Simulation summary

In the lab, unstrained InN (P63mc) shows a volume of 15.39 Å³/atom (diffraction). Within LAK, indium(III) nitride (under biaxial strain of +0.75% in the (0001) plane) is found to have a V/N of 16.4 Å³/atom.
TaTiWMo [Pmmn, no. 59] (ε_[100] = -3%, uniaxial) was studied in DFT-PBEsol, where its V/N equals 15.8 Å³/atom.
Within DFT-PBEsol, NaMgBi [P4/nmm, no. 129] is found to have a calculated band gap E_g of 0.15 eV.
TiNbRu2 [Fm-3m, no. 225] was studied in DFT-r2SCAN, where its frequency of the lowest Γ-point optical mode (negative values denote imaginary frequencies) equals 183.7 cm^-1.
HfTaN2 [P-6m2, no. 187] (fixed HfWN2 cell) was studied in PET-OMat-S (machine-learned potential), where its frequency of the lowest Γ-point optical mode (negative values denote imaginary frequencies) equals 128.1 cm^-1.
Ti2IrNiSi2 [P2_1/m, no. 11] (ε_[001] = -0.75%, uniaxial) was studied in DFT-PBE, where its longest Si–X distance (X = first-shell neighbor) equals 2.695 Å and its strain averaged over the two transverse directions equals 0.252 %.
Within DFT-PBEsol, CuVOTe [P4/nmm, no. 129] (under biaxial strain of -1% in the (001) plane) is found to have a DOS within ~0.2 eV of E_F of 0.472 states/eV per atom, a spin polarization around the Fermi energy of 74.16 %, a largest local magnetic moment (spin contribution) of 1.973 μ_B, a ΔE vs. the undeformed cell of 1.878 meV/atom and a mean in-plane normal stress in the tension-positive convention of -2.012 GPa.
KLaTi2O6 [P4/mmm, no. 123] was studied in DFT-PBE, where its V/N equals 12.2 Å³/atom.
ordered In0.5Ga0.5P0.5As0.5 [P3m1, no. 156] (under biaxial strain of -1.6% in the (0001) plane) was studied in DFT-r2SCAN, where its ΔE vs. the undeformed cell equals 5.999 meV/atom and its mean in-plane normal stress in the tension-positive convention equals -2.494 GPa.
Zr3Cu [Pm-3m, no. 221] was studied in PW91, where its calculated band gap E_g equals 0.00 eV.
L12 NbZn3 [Pm-3m, no. 221] was studied in WC, where its bulk modulus equals 139 GPa.
ErMo2Fe10 [Immm, no. 71] was studied in DFT-PBE, where its heat of formation equals -0.02 eV per atom.
Within MACE-MPA-0 (machine-learned potential), Li5TaSe5 [C2/m, no. 12] (remark: without LO-TO splitting) is found to have an ω_max(Γ) of 352 cm^-1.
Within revPBE, SrInGe [Pnma, no. 62] is found to have a DOS within ~0.4 eV of E_F of 0.339 states/eV per atom.
Ni2CN [P4/mmm, no. 123] (fixed V2CN cell) was studied in DFT (LDA), where its DOS within ~0.2 eV of E_F equals 0.796 states/eV per atom, its ⟨v_F⟩ equals 3.357 10⁵ m/s and its largest local magnetic moment (spin contribution) equals 0.000 μ_B.
CsCl-type NiTi was studied in DFT-PBEsol, where its DOS within ~0.2 eV of E_F equals 1.374 states/eV per atom and its ⟨v_F⟩ equals 3.453 10⁵ m/s.
As measured, Al (Fm-3m) has a volume of 16.41 Å³/atom (diffraction). Within DFT-PBEsol, Al [Fm-3m] is found to have a V/N of 16.2 Å³/atom.
Within PET-OMAD-S (machine-learned potential), In2AlP2As [P3m1, no. 156] is found to have a V/N of 24.5 Å³/atom.
A 2D form of Bi3SbTe6 (isotropic in-plane strain of +3.2%) was studied in DFT-PBEsol, where its electron effective mass equals 0.08 m_e.
As measured, unstrained PbF2 (fluorite, Fm-3m) has a static permittivity of 29 (single crystal, 298 K). Within DFT-PBEsol, alpha-lead difluoride (under biaxial strain of -1% in the (010) plane) is found to have a static dielectric constant ε_0 of 37.7.
cubic perovskite strontium manganite (fixed SrVO3 cell) was studied in DFT-r2SCAN (remark: doubtful), where its DOS within ~0.2 eV of E_F equals 0.114 states/eV per atom and its spin polarization around the Fermi energy equals -35.61 %.
Within PBE+D3, Na2LiGa3S3Se3 [P31c, no. 159] is found to have an electron effective mass of 0.42 m_e.
cubic strontium titanium oxide (under biaxial strain of +1.5% in the (001) plane) was studied in DFT-r2SCAN, where its ΔE vs. the undeformed cell equals 6.128 meV/atom and its mean in-plane normal stress in the tension-positive convention equals 5.464 GPa.
MgRe4O8 [R-3m, no. 166] was studied in DFT-PBE (remark: doubtful: it includes the strain energy of another functional's geometry), where its heat of formation equals -1.30 eV per atom.